pentacopper silicide (Cu5Si) (P-62m, hexagonal) was studied in DFT (r2SCAN), where its resistivity from phonons at 300 K (in the basal plane) equals 8.299 μΩ cm, its resistivity from phonons at 300 K (along c) equals 5.079 μΩ cm, its electron-phonon coupling constant λ equals 0.330 and its electrons' mean free path at 300 K equals 13.14 nm.
CaNiCu2 (R3m, rhombohedral) was studied in DFT (r2SCAN), where its resistivity from phonons at 300 K (in the basal plane) equals 4.808 μΩ cm, its resistivity from phonons at 300 K (along c) equals 18.41 μΩ cm, its electron-phonon coupling constant λ equals 0.188 and its electrons' mean free path at 300 K equals 19.20 nm.
Within DFT-PBEsol, TiWZn4 (P4/mmm, tetragonal) (remark: doubtful) is found to have a resistivity from phonons at 300 K (in the basal plane) of 13.09 μΩ cm.
Within DFT (r2SCAN), Ta2RhAl3 (P63/mmc, hexagonal) is found to have a resistivity from phonons at 300 K (in the basal plane) of 56.06 μΩ cm, a resistivity from phonons at 300 K (along c) of 25.12 μΩ cm, an electron-phonon coupling constant λ of 0.400 and an electrons' mean free path at 300 K of 4.475 nm.
Ti2MoNi (P4/mmm, tetragonal) was studied in DFT (r2SCAN), where its resistivity from phonons at 300 K (in the basal plane) equals 27.00 μΩ cm, its resistivity from phonons at 300 K (along c) equals 38.02 μΩ cm, its electron-phonon coupling constant λ equals 0.598 and its electrons' mean free path at 300 K equals 3.692 nm.
AuIn2 (P4/mmm, tetragonal) (on the lattice of PdIn2) was studied in DFT (r2SCAN), where its resistivity from phonons at 300 K (in the basal plane) equals 10.60 μΩ cm, its resistivity from phonons at 300 K (along c) equals 14.30 μΩ cm, its electron-phonon coupling constant λ equals 0.419 and its electrons' mean free path at 300 K equals 12.41 nm. In experiments on unstrained AuIn2 (Fm-3m), the resistivity is 8 μΩ cm (295 K, quoted from Jan et al.).
RhPd (R-3m, rhombohedral) was studied in DFT (r2SCAN), where its resistivity from phonons at 300 K (in the basal plane) equals 10.15 μΩ cm, its resistivity from phonons at 300 K (along c) equals 8.601 μΩ cm, its electron-phonon coupling constant λ equals 0.430 and its electrons' mean free path at 300 K equals 5.190 nm.
Within DFT (r2SCAN), RuAl5 (I4/mcm) (on the lattice of CoAl5) is found to have a resistivity from phonons at 300 K (in the basal plane) of 36.74 μΩ cm, a resistivity from phonons at 300 K (along c) of 37.24 μΩ cm, an electron-phonon coupling constant λ of 0.470 and an electrons' mean free path at 300 K of 5.042 nm.
Within DFT (r2SCAN), Mg3Pd2In (P4/mmm, tetragonal) is found to have a resistivity from phonons at 300 K (in the basal plane) of 6.826 μΩ cm, a resistivity from phonons at 300 K (along c) of 6.829 μΩ cm, an electron-phonon coupling constant λ of 0.278 and an electrons' mean free path at 300 K of 17.76 nm.
Within DFT-PBEsol, CaYTiPt2 (I-4m2, tetragonal) (on the lattice of CaScTiPt2) is found to have a resistivity from phonons at 300 K (in the basal plane) of 59.31 μΩ cm, a resistivity from phonons at 300 K (along c) of 67.28 μΩ cm, an electron-phonon coupling constant λ of 0.470 and an electrons' mean free path at 300 K of 3.318 nm.
Within DFT (r2SCAN), ScIr2Ga4 (R-3m, rhombohedral) is found to have a resistivity from phonons at 300 K (in the basal plane) of 17.20 μΩ cm, a resistivity from phonons at 300 K (along c) of 46.05 μΩ cm, an electron-phonon coupling constant λ of 0.630 and an electrons' mean free path at 300 K of 5.513 nm.
Within DFT (r2SCAN), CaMgZn2Al2 (P-3m1, trigonal) is found to have a resistivity from phonons at 300 K (in the basal plane) of 14.95 μΩ cm, a resistivity from phonons at 300 K (along c) of 22.59 μΩ cm, an electron-phonon coupling constant λ of 0.417 and an electrons' mean free path at 300 K of 10.32 nm.
Within DFT-PBEsol, Zn2Pt5Cu (I4/mmm, tetragonal) (on the lattice of Mg2Pt5Cu) is found to have a resistivity from phonons at 300 K (in the basal plane) of 11.98 μΩ cm, a resistivity from phonons at 300 K (along c) of 12.57 μΩ cm, an electron-phonon coupling constant λ of 0.328 and an electrons' mean free path at 300 K of 8.848 nm.
BaPt2Au4 (I4/mmm, tetragonal) was studied in DFT (r2SCAN), where its resistivity from phonons at 300 K (in the basal plane) equals 22.72 μΩ cm, its resistivity from phonons at 300 K (along c) equals 63.80 μΩ cm, its electron-phonon coupling constant λ equals 0.358 and its electrons' mean free path at 300 K equals 8.639 nm.
Within DFT-PBEsol, GaBNSb (P3m1) (+1.2% biaxial strain in the (0001) plane) is found to have a resistivity from phonons at 300 K (in the basal plane) of 37.02 μΩ cm, a resistivity from phonons at 300 K (along c) of 92.88 μΩ cm, an electron-phonon coupling constant λ of 0.341 and an electrons' mean free path at 300 K of 9.036 nm.
CaPdAuGa (R3m) was studied in DFT (r2SCAN), where its resistivity from phonons at 300 K (in the basal plane) equals 12.81 μΩ cm, its resistivity from phonons at 300 K (along c) equals 51.37 μΩ cm, its electron-phonon coupling constant λ equals 0.596 and its electrons' mean free path at 300 K equals 6.561 nm.
Within DFT (r2SCAN), CaNi2As2 (P-3m1, trigonal) is found to have a resistivity from phonons at 300 K (in the basal plane) of 14.27 μΩ cm, a resistivity from phonons at 300 K (along c) of 37.53 μΩ cm, an electron-phonon coupling constant λ of 0.372 and an electrons' mean free path at 300 K of 7.350 nm.
Within DFT (r2SCAN), Mg2Hf4CN (P-3m1, trigonal) is found to have a resistivity from phonons at 300 K (in the basal plane) of 17.35 μΩ cm, a resistivity from phonons at 300 K (along c) of 69.27 μΩ cm, an electron-phonon coupling constant λ of 0.302 and an electrons' mean free path at 300 K of 7.771 nm.
TaZrC2 (R3m, rhombohedral) (on the lattice of TaNbC2) was studied in DFT (r2SCAN), where its resistivity from phonons at 300 K (in the basal plane) equals 38.20 μΩ cm, its resistivity from phonons at 300 K (along c) equals 58.90 μΩ cm, its electron-phonon coupling constant λ equals 0.803 and its electrons' mean free path at 300 K equals 3.062 nm.
Within DFT (r2SCAN), Y3Sb2S (P-3m1, trigonal) is found to have a resistivity from phonons at 300 K (in the basal plane) of 33.91 μΩ cm, a resistivity from phonons at 300 K (along c) of 61.89 μΩ cm, an electron-phonon coupling constant λ of 0.325 and an electrons' mean free path at 300 K of 7.497 nm.
Within DFT-PBEsol, Ga2NAs (R3m, rhombohedral) is found to have a resistivity from phonons at 300 K (in the basal plane) of 37.72 μΩ cm, a resistivity from phonons at 300 K (along c) of 83.50 μΩ cm, an electron-phonon coupling constant λ of 0.262 and an electrons' mean free path at 300 K of 11.41 nm.
Ti2V2Ir (I4/mmm) was studied in DFT (r2SCAN), where its resistivity from phonons at 300 K (in the basal plane) equals 29.86 μΩ cm, its resistivity from phonons at 300 K (along c) equals 95.51 μΩ cm, its electron-phonon coupling constant λ equals 0.680 and its electrons' mean free path at 300 K equals 2.843 nm.
Within DFT (r2SCAN), YRu2GaSi (I4mm) is found to have a resistivity from phonons at 300 K (in the basal plane) of 31.09 μΩ cm, a resistivity from phonons at 300 K (along c) of 173.9 μΩ cm, an electron-phonon coupling constant λ of 0.203 and an electrons' mean free path at 300 K of 8.716 nm.
Within DFT (r2SCAN), ZrW2N3 (R32, rhombohedral) (on the lattice of TiW2N3) is found to have a resistivity from phonons at 300 K (in the basal plane) of 24.90 μΩ cm, a resistivity from phonons at 300 K (along c) of 39.20 μΩ cm, an electron-phonon coupling constant λ of 0.558 and an electrons' mean free path at 300 K of 4.944 nm.